{"formula": "LiAgGa2Se4", "sg": "I-4", "xc": "DFT (PBEsol)", "bulk modulus [GPa]": 48}
{"formula": "tetragonal In3Sb2As", "sg": "No. 139", "case": "+1.6% uniaxial strain along [110]", "xc": "SCAN", "calculated band gap [eV]": 0.00}
{"formula": "CoB", "sg": "Pnma", "case": "+1.5% biaxial strain in the (100) plane, other dimensions held", "xc": "PET-MAD-S 1.6 (machine-learned potential)", "energy relative to the unstrained cell [meV/atom]": 6.997, "mean in-plane stress, positive in tension [GPa]": 9.673}
{"formula": "tetragonal silver gallium sulfide", "case": "+1% uniaxial strain along [100]", "xc": "hybrid DFT (HSE06)", "lattice constant c [Å]": 10.40, "density [g/cm³]": 4.613, "mean distance to the nearest neighbour [Å]": 2.360, "shortest distance from Ga to its first shell of neighbours [Å]": 2.289, "longest distance from Ga to its first shell of neighbours [Å]": 2.291, "mean transverse strain [%]": -0.398, "observed": "unstrained AgGaS2 (I-42d): a = 5.74, c = 10.27 Å (experiment); unstrained AgGaS2 (chalcopyrite, I-42d): density = 4.72 g/cm³ (X-ray)"}